Computed values

| crystal | symmetry | functional | remark | ω_max(Γ) [cm⁻¹] | experiment |
|---|---|---|---|---|---|
| 2H-WSe₂ | P6₃/mmc | PBE+D3 | without LO-TO splitting | 306 | highest zone-centre phonon = 310 cm⁻¹ (resonant Raman scattering) |